Tl3SbCl6 (space group Fm-3m), at 3 GPa | HSE06@PBE | calculated minimum vertical band gap 1.226 eV
8H-ZnS (space group P6<sub>3</sub>mc, hexagonal), -0.5% biaxial strain in the (10-10) plane | SevenNet-l3i5+D3(BJ) (machine-learned potential) | V/N 19.4 Å^3/atom; vs experimental value: unstrained ZnS (8-layer polytype, P63mc): volume 19.71 Å³/atom (diffraction)
SiGe<sub>3</sub>O<sub>8</sub> (space group C2, monoclinic), -0.8% biaxial strain in the (010) plane | HSE06@PBE | calculated minimum vertical band gap 5.507 eV
rock salt SnP (space group Fm-3m, cubic), -4.5% uniaxial strain along [001] | MACE-MPA-0 (machine-learned potential) | V/N 20.6 Å^3/atom
Mo<sub>2</sub>W<sub>2</sub>GeSi<sub>7</sub> (space group P4mm, tetragonal), -1.2% biaxial strain in the (001) plane | r²SCAN | unit cell dimension a 3.185 Å | lattice constant c 15.79 Å | density ρ 8.592 g/cm3 | average nearest-neighbour interatomic distance 2.592 Å | minimum first-shell distance around Ge 2.633 Å | longest Ge–X distance (X = first-shell neighbor) 2.689 Å
SiSn (space group Fm-3m) | GGA-PBE | V/N 22.6 Å^3/atom
B2 TiNi | MACE-MPA-0 (machine-learned potential) | bulk modulus B<sub>0</sub> 139 GPa; vs experimental value: bulk modulus 140 GPa (B2)
Zn<sub>2</sub>GeSiN<sub>4</sub> (space group P2<sub>1</sub>, monoclinic), +3% biaxial strain in the (001) plane | MACE-MPA-0 (machine-learned potential) | V/N 11.7 Å^3/atom
InSbS<sub>3</sub> (space group R3m, rhombohedral) | PBE+D3(BJ) | ΔE<sub>f</sub> -0.50 eV per atom
HfGeO<sub>4</sub> (space group I-4m2, tetragonal) | GGA-PBEsol | elastic Debye temperature θ<sub>D</sub> 422.8 K
InAuS3 (space group Cc), +1.5% biaxial strain in the (001) plane | PET-OMAD-S (machine-learned potential) | V/N 24.0 Å^3/atom
Ni<sub>3</sub>CoSi<sub>4</sub> (space group Pm, monoclinic), on the lattice of CoNi3Ge4 | GGA-PBEsol | mean density of states in a window of roughly ±0.2 eV centred on E<sub>F</sub> 0.323 states/eV per atom
CuI (space group P4/nmm), +1% uniaxial strain along [110] | PBE0 | calculated minimum vertical band gap 3.460 eV; vs experimental value: unstrained CuI (F-43m): band gap 3.1 eV (approximate value)
Mg<sub>2</sub>PbSeTe<sub>2</sub> (space group Imm2, orthorhombic) | r²SCAN | calculated band-gap energy 1.59 eV
BaNCTeCl (space group P21/m), -2.4% biaxial strain in the (100) plane | HSE06@PBE | calculated band-gap energy 3.32 eV
CdSnO<sub>2</sub> (space group P4/nmm, tetragonal) | rev-vdW-DF2 | calculated band-gap energy 0.00 eV
PtS<sub>2</sub>, free-standing 2D crystal | GGA-PBE | electron affinity 4.60 eV
Zn4GeSiO8 (space group I-4) | r²SCAN | V/N 11.7 Å^3/atom
CaCu5-type LaCo5 (space group P6/mmm), +1.6% biaxial strain in the (11-20) plane, other dimensions held | GGA-PBEsol | average nearest-neighbour interatomic distance 2.507 Å | minimum first-shell distance around Co 2.432 Å | longest Co–X distance (X = first-shell neighbor) 2.505 Å
CrCaNaF<sub>6</sub> (space group P-31c, trigonal) | PBE+U | ΔE<sub>f</sub> -3.48 eV per atom
wurtzite ZnTe (space group P6<sub>3</sub>mc, hexagonal) | GGA-PBEsol | V/N 28.0 Å^3/atom; vs experimental value: volume 27.59 Å³/atom (diffraction)
FeMg<sub>3</sub>B<sub>8</sub> (space group Cmmm, orthorhombic), +0.5% biaxial strain in the (001) plane | r²SCAN | mean density of states in a window of roughly ±0.4 eV centred on E<sub>F</sub> 0.267 states/eV per atom | spin polarization near E<sub>F</sub> -13.27 % | largest on-site spin moment 2.981 μB
α-Sn (space group Fd-3m, cubic) | MS2 | V/N 34.6 Å^3/atom; vs experimental value: volume 34.19 Å³/atom (diffraction)
V<sub>2</sub>ZnCdO<sub>7</sub> (space group C2, monoclinic), +0.75% biaxial strain in the (001) plane | DFT-LDA | strain energy per atom 0.284 meV atom⁻¹ | average in-plane stress (σ<sub>xx</sub> + σ<sub>yy</sub>)/2 (tensile > 0) 0.722 GPa